Computed values

Task: estimate the HSE06 result for SrHfF6 in Cmme, orthorhombic.
Answer: average volume per atom 13.8 Å^3/atom
As measured, SrHfF6 (P21/c) has a volume of 15.94 Å³/atom (293 K, diffraction).

Task: estimate the r2SCAN result for monoclinic Li2ZrO3 in C2/c.
Answer: average volume per atom 10.1 Å^3/atom

Q: What does PBE give for TaIrGe in Pnma?
A: The average volume per atom is 15.8 Å^3/atom.

Task: estimate the PBE result for YPb in Pm-3m, cubic.
Answer: average volume per atom 29.0 Å^3/atom

Task: estimate the r2SCAN result for MnRuAl in P4mm.
Answer: average volume per atom 13.6 Å^3/atom

Task: estimate the r²SCAN+rVV10 result for Be11SiB2C4 in P3m1, trigonal.
Answer: average volume per atom 7.3 Å^3/atom

Task: estimate the r²SCAN+U+rVV10 result for Rb2CrF4 in P2_1/c, monoclinic.
Answer: average volume per atom 18.2 Å^3/atom

Task: estimate the r2SCAN result for RbIrF4 in C2/c, monoclinic.
Answer: average volume per atom 15.2 Å^3/atom

Q: What does PBE give for KYSn in Pnma?
A: The average volume per atom is 35.9 Å^3/atom.

Task: estimate the r²SCAN+rVV10 result for SrH3BO4 in Cc, monoclinic.
Answer: average volume per atom 8.7 Å^3/atom

Q: What does r²SCAN+rVV10 give for Mn2IBr2F in Cm, monoclinic?
A: The average volume per atom is 24.0 Å^3/atom.

Task: estimate the r2SCAN result for HfTaAs in Pnma.
Answer: average volume per atom 17.8 Å^3/atom

Task: estimate the PBE result for CdScRe3N6 in R3, rhombohedral.
Answer: average volume per atom 11.6 Å^3/atom

Task: estimate the PBE result for LiAlSi2O6 in P1.
Answer: average volume per atom 15.5 Å^3/atom
Measurements on LiAlSi2O6 (C2/c) find a volume of 9.73 Å³/atom (293 K, diffraction).

Q: What does r²SCAN+U give for Pb3Ni2O4(PO4)2 in C2/m?
A: The average volume per atom is 13.2 Å^3/atom.

Task: estimate the PBE result for Mn2OS in Pmc2_1, orthorhombic.
Answer: average volume per atom 15.9 Å^3/atom

Q: What does r2SCAN give for Tl3Ta3O6(BO3)2 in P-62m?
A: The average volume per atom is 13.4 Å^3/atom.

Task: estimate the r²SCAN+rVV10 result for Tl3NbSe4 in I-43m, cubic.
Answer: average volume per atom 30.3 Å^3/atom

Task: estimate the r2SCAN result for CrHfN2 in R-3m.
Answer: average volume per atom 10.2 Å^3/atom

Task: estimate the r2SCAN result for NiFe3S6 in Cm, monoclinic.
Answer: average volume per atom 17.6 Å^3/atom

Q: What does r²SCAN+U+rVV10 give for LiMn4O8 in Cm?
A: The average volume per atom is 10.4 Å^3/atom.
When LiMn4O8 (P213) is measured, the volume is 10.42 Å³/atom (293 K, diffraction).

Task: estimate the r²SCAN+rVV10 result for rhombohedral AgBiSe2 in R-3m.
Answer: average volume per atom 24.4 Å^3/atom
Experimentally, it has a volume of 24.77 Å³/atom (diffraction).

Q: What does r2SCAN give for ScCrS3 in R-3, rhombohedral?
A: The average volume per atom is 19.1 Å^3/atom.

Q: What does HSE06 give for BaBe2O3 in P6/mmm?
A: The average volume per atom is 13.6 Å^3/atom.

Q: What does r²SCAN+rVV10 give for LuZnScTe4 in C2/m?
A: The average volume per atom is 30.4 Å^3/atom.

Task: estimate the r2SCAN result for CePtGe in Pnma.
Answer: average volume per atom 20.8 Å^3/atom

Q: What does r2SCAN give for LiCaAu in F-43m, cubic?
A: The average volume per atom is 25.9 Å^3/atom.

Task: estimate the r2SCAN result for Mn3PtBe in R3m, rhombohedral.
Answer: average volume per atom 13.1 Å^3/atom

Task: estimate the r2SCAN result for V3Ni5Pt4 in I4/mmm, tetragonal.
Answer: average volume per atom 12.7 Å^3/atom

Task: estimate the PBE result for Hf(TeO3)2 in P21/c.
Answer: average volume per atom 19.2 Å^3/atom

Q: What does r2SCAN give for NaScP2Se6 in R3, rhombohedral?
A: The average volume per atom is 26.8 Å^3/atom.

Task: estimate the r²SCAN+rVV10 result for niobium oxytrifluoride in C2, monoclinic.
Answer: average volume per atom 13.3 Å^3/atom